Calculated properties

PBEsol predicts that a slab cut parallel to the (112̄0) plane of FrLuSe₂ (around 8 Å in thickness, indices relative to the ordered structure's axes, outermost Fr exchanged for Tl) has an average nearest-neighbor distance ⟨d_NN⟩ of 2.856 angstrom, a vertical height h between the lowest and highest atoms of 6.369 angstrom and a separation between a replacement atom and the closest atom in the rest of the thin film of 3.348 angstrom. r2SCAN gives a neutral Ti antisite on the Si site (TiSi) in TiRh₂Si (space group I4/mmm) (32-atom host supercell, chemical potentials taken from the elemental phases) a defect formation enthalpy ΔH_f of 0.82 eV. LDA predicts that In₄GeS₃ (space group Pmmn) has a N(E) within ~0.4 eV of E_F of 0.248 states/eV per atom. rVV10 gives UCu₂As₂(112̄0) surface (space group P3̄m1) (film thickness 6.0 Å) a workfunction of 4.03 eV. LDA predicts that a substitutional Ru impurity at the Sn site (RuSn) in kesterite copper zinc tin selenide (space group I4̄) (1 in every 4 substituted) (remark: doubtful: it includes the strain energy of another functional's geometry) has a substitution energy of 2.05 eV. HSE06 predicts that Ti₂Pt₂InBi (space group I4̄2d) has a calculated E_g^dir of 1.169 eV. r2SCAN+D3(BJ)-ATM gives a substitutional Ir impurity at the Nb site (IrNb) in barium metaniobate (space group Pbam) (1 in every 8 substituted) a cell spin magnetic moment of 2 μ_B and a maximum atom-resolved spin moment of 0.906 μ_B. PBEsol gives cadmium hexafluorozirconate(001) surface (space group Fm3̄m) (film thickness 16.9 Å) a calculated energy gap of 5.59 eV. HISS gives Cr₅Mn(110) surface (space group C2/m) (film thickness 10.6 Å) a workfunction of 3.67 eV. PBEsol gives In₃Al₂Ga₂P₂As₅ (space group Cm) a volume per atom of 24.2 Å³ per atom. r2SCAN predicts that a neutral Zn vacancy (VZn) (site 3 of 4) in AgCu₄Zn₈ (space group C2/m) (supercell size: 26 atoms) has a N(E) within ~0.4 eV of E_F of 0.262 states/eV per atom. r2SCAN predicts that majindeite (Mg₂Mo₃O₈) (remark: doubtful: a label or description may not fit the structure that was computed) has a unit cell dimension a of 5.751 angstrom and a unit-cell parameter c of 10.34 angstrom. As measured, Mg2Mo3O8 (P63mc) has a = 5.763, c = 9.877 Å (293 K, diffraction). HSE06 predicts that rubidium silver bismuth chloride(100) surface (space group I4/m) (film thickness 11.0 Å) has a calculated E_g^dir of 3.282 eV. B1WC gives tetragonal strontium molybdate(VI) a calculated largest spacing between adjacent energy levels near the Fermi level of 5.161 eV and a calculated ε(lowest unoccupied) − ε(highest occupied) of 5.161 eV. HSE03+SOC gives Tl₅F₃Br₂(010) surface (space group C2/m) (film thickness 8.6 Å) a conduction band minimum below the vacuum level of 2.61 eV. PBEsol predicts that a substitutional Fe impurity at the Ru site (FeRu) (site 3 of 3) in Ru₅NiAl₆ (space group P4/mmm) (1 in every 20 substituted) has a N(E) within ~0.4 eV of E_F of 0.655 states/eV per atom, an electron spin polarization in an energy window around E_F of -6.88 % and a maximum atom-resolved spin moment of 1.198 μ_B. HSE06 predicts that Pd₂Cu₃Ga₈ (space group Cmmm) has a N(E) within ~0.4 eV of E_F of 0.268 states/eV per atom. PET-OMat-S (machine-learned potential) predicts that IrPd₂Sn₄(112̄0) surface (space group R3̄m) (film thickness 10.5 Å) has a surface energy σ of 0.82 J m⁻². PBEsol predicts that Mg₃Y₃CuGe₂ (space group P6̄2m) has a N(E) within ~0.4 eV of E_F of 0.375 states/eV per atom. HSEsol gives the (010) surface of Ba2CN2Br2 (space group C2/m) (4.6 Å film) a conduction band minimum below the vacuum level of 1.64 eV. r2SCAN gives In₃BiTe₄(100) surface (space group I4/mmm) (film thickness 6.2 Å) a surface energy σ of 0.18 J m⁻². r2SCAN predicts that Mn substituting for Ir in Mg4IrPtSn2 (space group P-6m2) (1 in 4) (remark: doubtful) has a substitution energy of 2.40 eV. WC gives Mg₂NiAl₃ (space group P6₃/mmc) a N(E) within ~0.4 eV of E_F of 0.327 states/eV per atom. r2SCAN predicts that La substituting for Ta (6-fold site) in TaN (space group P-62m) (1 in 18) has a unit cell dimension a of 5.256 angstrom, a unit-cell parameter c of 2.952 angstrom, a mean distance between the dopant and its 6 nearest neighbours of 2.365 angstrom and a ΔV_atom/V_atom of 3.626 %.